At the PBE+D3(BJ) level, a free-standing 2D crystal of BiMnSbTe4 (No. 160) (1-layer) shows a total magnetic moment per atom of 0.71 Bohr magnetons per atom.
According to AM05, ZnCdSn3Se5 (No. 8) (remark: doubtful: it includes the strain energy of another functional's geometry) has a ΔHf of -0.43 eV/atom.
According to DFT (LDA), the ZrAs2 (010) surface (No. 62) (3.6 Å thick film) has a work function φ of 4.66 eV.
According to DFT-PBEsol, the point defect Na(Sr) in Al4Sr (No. 139) (sublattice concentration 1/5) has a ΔE_sub of 1.49 eV.
At the DFT-PBEsol level, Ba2CuHgS4 (P4/mmm) shows a lattice constant a of 4.528 angstrom and a length of lattice vector c of 10.90 angstrom.
At the DFT (LDA) level, a free-standing 2D crystal of Sb2Te3 (No. 166) (1-layer) shows an ionization potential of 5.11 eV.
According to DFT-PBEsol, the point defect Cr(Sn) in kesterite SnZnCu2S4 (sublattice concentration 1/4) has a lattice constant a of 5.341 angstrom, a length of lattice vector c of 10.64 angstrom, a ⟨dNN⟩ (dopant site, 4-fold coordination) of 2.224 angstrom and a relative change in volume per atom of -2.426 %.
At the DFT-PBE level, the ordered AlP0.75As0.25 (11-20) surface (No. 160) (9.8 Å thick film) shows a calculated Eg of 0.94 eV.
According to DFT (LDA), GaCuSSe (No. 24) has a calculated HOMO-LUMO gap of 0.107 eV.
According to PET-OMat-S (machine-learned potential), CuNiCo (No. 156) has a ΔHf of 0.05 eV/atom.
At the optB88-vdW level, the (010) surface of MoFeP (Pnma) (7.3 Å film) shows a work function φ of 4.50 eV.
According to HSE06+D3(BJ), the ZrGeTe (100) surface (No. 129) (9.6 Å thick film) has a calculated Eg of 0.00 eV. As measured, bulk ZrGeTe (tetragonal ZrSiS-type (PbFCl-type), P4/nmm) has a band gap of 0 eV (metallic, no gap).
At the SevenNet-0 (machine-learned potential) level, the AlGaCu2O4 (001) surface (No. 58) (4.4 Å thick film) shows an E_surf of 1.08 J/m².
According to DFT-r2SCAN, the point defect Bi(S) (site 1 of 4) in ZnMg4HgS4Se2 (No. 8) (sublattice concentration 1/8) has a ΔE_sub of 3.72 eV.
At the DFT-PBEsol level, a neutral Ge interstitial in HfGeSi4N8 (I-4) (28-atom cell, from the pure elements) shows a formation energy E_f of 4.89 eV.
At the rigid-ion Morse (force field) level, the (001) surface of rock-salt SrO (Fm-3m) (15.6 Å film) shows an E_surf of 0.59 J/m².
According to DFT-PBEsol, the SnSiGe (010) surface (No. 8) (8.4-Å-thick slab passivated with hydrogen) has an electron affinity (EA) of 3.54 eV.
According to DFT-PBE, the fluorite-type In2Au (111) surface (7.5 Å thick film) has an average DOS within approximately ±0.2 eV of the Fermi level of 0.430 states/eV per atom.
At the DFT-PBEsol level, a free-standing 2D crystal of SnCu3O4 (remark: doubtful: the cell and its end members may not have kept one structure) shows a mixing energy relative to isostructural SnO and CuO sheets of 10.14 meV/atom.
At the vdW-DF-cx level, the point defect P(Te) (next to 3 Ge and 3 Sb) in Ge2SbGaTe5 (No. 156) (with 20% phosphorus) shows an average DOS within approximately ±0.4 eV of the Fermi level of 0.381 states/eV per atom.
According to PBE+rVV10L, the hcp Ru (10-10) surface (7.0 Å thick film) has an average DOS within approximately ±0.2 eV of the Fermi level of 1.416 states/eV per atom.
At the DFT-r2SCAN level, the point defect Zn(In) (site 2 of 3) in a sheet of GaIn5S6 (sublattice concentration 1/15) (remark: doubtful) shows a work function φ of 6.20 eV.
At the WC level, CsCl-type CuY shows an average DOS within approximately ±0.4 eV of the Fermi level of 0.724 states/eV per atom.
According to DFT-PBEsol, a (110) surface slab of AlCo (roughly 8 Å in thickness, outermost Al sites occupied by Ge) has an avg. NN distance rNN of 2.432 angstrom, a vertical distance between the top and bottom atoms of 6.222 angstrom and a separation between a replacement atom and the closest atom in the rest of the thin film of 2.458 angstrom.
At the r2SCAN+D3(BJ)+SOC level, the neutral point defect Nb(Hf) in NbTaHfC3 (No. 44) (30-atom cell, μi = μi(pure element)) (remark: doubtful: it includes the strain energy of another functional's geometry) shows a formation energy E_f of 1.06 eV.
According to DFT-PBEsol, RbKCs6Br4I4 (No. 12) has an average distance d_avg from Rb to the 6 nearest atoms of 3.472 angstrom and an average distance d_avg from K to the 6 nearest atoms of 3.407 angstrom.
At the DFT-PBE level, SnSi5C6 (No. 6) shows a directionally averaged hole effective mass (harmonic mean) of 0.553 mₑ.
According to DFT (LDA), the CrMoSi2 (001) surface (No. 4) (9.4 Å thick film) has an average DOS within approximately ±0.2 eV of the Fermi level of 0.744 states/eV per atom.
At the DFT-PBE level, CrSi2 (No. 139) shows a mean atomic volume of 12.0 A^3/atom. In experiments on CrSi2 (P6422), the volume is 12.02 Å³/atom (diffraction).
At the PET-OMat-S (machine-learned potential) level, a neutral Ge vacancy in Ti4Si3Ge (Fmmm) (32-atom cell, from the pure elements) shows a formation energy E_f of 1.79 eV.
According to HSE06@PBE, the (010) surface of In2AlP3 (Cc) (7.0 Å film) has a calculated smallest valence-to-conduction band gap at the same k-point of 2.248 eV.
According to DFT-PBEsol, the ilmenite-type SnZnO3 (0001) surface (No. 148) (18.7 Å thick film) has a calculated Eg of 1.72 eV. In experiments on bulk SnZnO3 (R-3), the band gap is 3.7 eV (powder, optical absorption).